First-principles data

DFT (r2SCAN) run on zinc silicate (P3̄m1) (remark: doubtful) finished: lattice thermal conductivity in the c direction at 300 K = 3.225 W/(m K)
DFT (r2SCAN) run on CsRbCd2As2 (P4mm) (remark: doubtful: two programs disagree under PBEsol) finished: lattice thermal conductivity in the c direction at 300 K = 0.574 W/(m K)
DFT (r2SCAN) run on InAl₃AsSb₃ (R3m) (remark: doubtful) finished: lattice thermal conductivity in the c direction at 300 K = 8.440 W/(m K)
DFT-PBEsol run on anatase TiO2 (I41/amd) (remark: doubtful: two programs disagree under PBEsol) finished: lattice thermal conductivity in the c direction at 300 K = 5.459 W/(m K) [measured: TiO2 (I41/amd): thermal conductivity 4.3 W/(m K) (film, 345 nm, along c, 295 K, time-domain thermoreflectance)]
DFT-PBEsol run on MgZn₇S₆Se₂ (P3m1) (remark: doubtful) finished: lattice thermal conductivity in the c direction at 300 K = 8.015 W/(m K)
DFT (r2SCAN) run on Mg₂CdO₃ (P3̄m1), +1.6% (101̄0) biaxial strain (remark: doubtful) finished: lattice thermal conductivity in the c direction at 300 K = 6.504 W/(m K)
DFT-PBEsol run on Y2CN2O2 (P63/mmc) (remark: doubtful: two programs disagree under PBEsol) finished: lattice thermal conductivity in the c direction at 300 K = 4.517 W/(m K)
DFT (r2SCAN) run on lithium hexafluorohafnate (P3̄1m) (remark: doubtful: two programs disagree under PBEsol) finished: lattice thermal conductivity in the c direction at 300 K = 4.447 W/(m K)
DFT-PBEsol run on magnesium cyanamide (R3̄m), uniaxial [112̄0] strain of -2% (remark: doubtful) finished: lattice thermal conductivity in the c direction at 300 K = 28.00 W/(m K)
DFT-PBEsol run on CdZn3S4 (P-4m2) (remark: doubtful) finished: lattice thermal conductivity in the c direction at 300 K = 10.73 W/(m K)
DFT (r2SCAN) run on NbNO (I41md) (remark: doubtful: two programs disagree under PBEsol) finished: lattice thermal conductivity in the c direction at 300 K = 4.873 W/(m K)
rVV10 run on tungstenite (tungsten disulfide) (P6₃/mmc) (remark: doubtful: two programs disagree under rVV10) finished: lattice thermal conductivity in the c direction at 300 K = 3.376 W/(m K) [measured: thermal conductivity 2.9 W/(m K) (along c, 295 K, frequency-domain thermoreflectance)]
DFT (r2SCAN) run on MgHg₂ZnS₄ (P3m1) (remark: doubtful) finished: lattice thermal conductivity in the c direction at 300 K = 0.508 W/(m K)
DFT (r2SCAN) run on AgAl3Bi2Te2 (P-4m2) (remark: doubtful: two programs disagree under PBEsol) finished: lattice thermal conductivity in the c direction at 300 K = 2.049 W/(m K)
rev-vdW-DF2 run on Si2I (R-3m) (remark: doubtful: two programs disagree under rev-vdW-DF2) finished: lattice thermal conductivity in the c direction at 300 K = 1.172 W/(m K)
DFT (r2SCAN) run on CsBeP (P63/mmc) (remark: doubtful: two programs disagree under PBEsol) finished: lattice thermal conductivity in the c direction at 300 K = 4.540 W/(m K)